According to DFT-LDA, MgCr2O4 (magnesium chromite) (No. 141) has a harmonic average of the effective mass of holes over crystal directions of 2.261 m_0 and a largest local spin magnetic moment μ_spin of 2.925 Bohr magnetons. Experiment gives it an ordered moment of 1.94 μB (for Cr, neutron diffraction).